Simulation summary

Formula  Symmetry  System  Method  Remark  Result  expt.
Fe₆ZrGe₄  R-3m, rhombohedral  (0001) surface plane, 19.7-Å-thick slab  r²SCAN+rVV10  not the ground state  density of states within about 0.2 eV of the Fermi level 0.458 states/eV per atom; spin polarisation near the Fermi level -24.16 %; largest spin moment on one atom 2.939 μB  -
Cd5S2Te3  Imm2  (100) surface, 8.8 Å film  hybrid DFT (HSE06)  -  mean distance to the nearest neighbour 2.617 Å; distance between the film's outermost nuclei 7.494 Å; shortest distance between two atoms 2.482 Å  -
V3S4  C2/m  -  DFT (PBEsol)  -  density of states within about 0.4 eV of the Fermi level 0.604 states/eV per atom; spin polarisation near the Fermi level 10.47 %; largest spin moment on one atom 1.280 μB  -
ordered InSe₀.₇₅S₀.₂₅  P2/m, monoclinic  2D sheet, layer count 1  r²SCAN+rVV10  doubtful  electron affinity 4.31 eV  -
MgScPd₆  P4/mmm, tetragonal  Mg(Pd)[0] (next to 8 Pd and 4 Sc), supercell size: 32 atoms, reference: pure elements  DFT (PBEsol)  -  formation energy -0.42 eV  -
TiMoN  P4/nmm, tetragonal  Va(Ti)[0], supercell size: 24 atoms, reference: pure elements  WC  doubtful: it includes the strain energy of another functional's geometry  formation energy 4.31 eV  -
ordered MgHf₀.₇₅Zr₀.₂₅Ni₂  I4/mmm, tetragonal  -  DFT (r2SCAN)  -  volume 14.8 Å³ per atom  -
YAuSi  P6₃mc, hexagonal  -  DFT (r2SCAN)  -  lattice constant a 4.254 Å; lattice constant c 7.908 Å; density 8.414 g/cm³; mean distance to the nearest neighbour 2.677 Å; shortest distance between two atoms 2.458 Å  a = 4.288 Å (single crystal, single-crystal diffractometry)
VPd₁₄Ga  P4/mmm, tetragonal  Va(Pd)[0] (site 1 of 5), supercell size: 32 atoms  DFT (r2SCAN)  -  density of states within about 0.4 eV of the Fermi level 1.061 states/eV per atom  -
rutile SnO2  P42/mnm  -  mTASK  -  median energy of the optical transitions 11.37 eV  -
Y₃Sc₂AlPN₅  P1, triclinic  intermediate pair  DFT (r2SCAN)  -  lattice constant a 6.715 Å; lattice constant b 6.820 Å; lattice constant c 7.821 Å; shortest distance between the two P atoms 3.208 Å  -
La₃YPt₈  Cm, monoclinic  Ba(La) (next to 4 La and 12 Pt), 1/9 substitution  DFT (r2SCAN)  -  substitution energy 0.93 eV  -
Ca₃SiO  Imma, orthorhombic  Sc(Ca) (11-fold site), 16.7% Sc doping  hybrid DFT (HSE06)  -  theoretical widest gap near the Fermi level 0.257 eV; theoretical gap between filled and empty levels 0.000 eV  undoped Ca3SiO (Imma): band gap 0.87 eV (powder, diffuse reflectance)
MgCo₃Al₂  P4/mmm, tetragonal  (110) surface plane, 6.1-Å-thick slab  DFT (r2SCAN)  -  net magnetic moment 0.56 μB per atom  -
Zr₆C₃N₂  C2/m, monoclinic  Va(N)[0], supercell size: 33 atoms, reference: pure elements  vdW-DF-cx  doubtful: it includes the strain energy of another functional's geometry  formation energy 4.08 eV  -
MgMnAu₂  P4/mmm, tetragonal  (110) surface plane, 4.5-Å-thick slab  hybrid DFT (HSE06)  -  theoretical band gap 0.00 eV  -
La₅Ge₂Sb  Fmmm, orthorhombic  Va(Sb)[0], supercell size: 32 atoms  hybrid DFT (HSE06)  -  density of states within about 0.4 eV of the Fermi level 0.872 states/eV per atom  -
La₂NiCuGe₂  P-6m2, hexagonal  Zr(La), 1/8 substitution  hybrid DFT (HSE06)  -  substitution energy 0.77 eV  -
ordered AgAl₀.₅Ga₀.₅STe  C2, monoclinic  -  PET-OMat-S (machine-learned potential)  -  formation energy -0.45 eV per atom  -
Mg₅Cu  P-62m, hexagonal  (10-10) surface plane, 9.2-Å-thick slab  DFT (r2SCAN)  -  surface energy 0.87 J/m²  -
ordered Ba₀.₂Ca₀.₈Te  C2/m, monoclinic  Va(Te)[0] (next to 6 Ca), supercell size: 30 atoms, reference: pure elements  DFT (PBEsol)  doubtful  formation energy 3.91 eV  -
orthorhombic stannous selenide  Pnma, orthorhombic  2D sheet, 3 monolayers  r²SCAN+rVV10  -  cleavage energy 0.50 J/m²  -
SrY₂F₈  C2/m, monoclinic  -  hybrid DFT (HSE06)  -  mean distance from Y to its 8 nearest neighbours 2.266 Å  -
CaCrF₆  R-3, rhombohedral  Va(Ca)[0], supercell size: 32 atoms  hybrid DFT (HSE06)  doubtful  theoretical widest gap near the Fermi level 1.609 eV  -
Cu₂FeAlO₄  P-3m1, trigonal  -  PET-OMat-S (machine-learned potential)  -  volume 10.4 Å³ per atom  -
LaGa6  P4/nbm  Ge substituting for Ga (5-fold site), 1 in 24  r²SCAN+SOC  doubtful: it includes the strain energy of another functional's geometry  substitution energy 0.19 eV  -
La₃YGa₄  P4/mmm, tetragonal  Va(La)[0] (8-fold site), supercell size: 32 atoms  hybrid DFT (HSE06)  -  density of states within about 0.4 eV of the Fermi level 0.508 states/eV per atom  -
MoCo₆Al  P-6m2, hexagonal  Mn(Co) (site 2 of 2), 1/18 substitution  PET-OMat-S (machine-learned potential)  -  substitution energy 0.12 eV  -
YAgSi  Pnma, orthorhombic  (001) surface plane, 11.9-Å-thick slab  DFT (r2SCAN)  -  density of states within about 0.2 eV of the Fermi level 0.335 states/eV per atom  -
In3N2P  Imm2  (100) surface, 5.6 Å film  MACE-MPA-0 (machine-learned potential)  -  surface energy 0.82 J/m²  -
1T-hafnium(IV) telluride  -  Ir(Hf), 1/9 substitution  hybrid DFT (HSE06)  doubtful: it includes the strain energy of another functional's geometry  substitution energy 2.57 eV  -
Al₆As₅Sb  Pmm2, orthorhombic  As(Sb)[0], supercell size: 48 atoms, reference: pure elements  DFT-LDA  doubtful: it includes the strain energy of another functional's geometry  formation energy -0.60 eV  -